Computed values

formula; symmetry; functional; volume [Å^3/atom]; lab value
PbYNa; F-43m; DFT-r2SCAN; 32; -
AlLiC; P4/nmm; r²SCAN+rVV10; 11; -
PbBr2 (lead bromide); P21/m; HSEsol; 33; PbBr2 (Pnma): volume 30.34 Å³/atom (diffraction)
CoPO4 (cobalt(III) phosphate); Cc; r²SCAN+U; 15; -
Re2FeMnO8; P1; r²SCAN+U; 11; -
LiNa9Rb2O6; Pm; DFT-r2SCAN; 15; -
Hg4SO4; C2/c; DFT-r2SCAN; 19; -
K2C2O5; Pmc21; DFT-r2SCAN; 15; -
BaB2S2O10; P3221; DFT-r2SCAN; 13; -
ordered Sr0.2Ca0.8O; R-3m; DFT-r2SCAN; 14; -
MnVCs2H6; Fm-3m; DFT-r2SCAN; 15; -
Cu3Cs2Si3P6; R32; DFT-r2SCAN; 20; -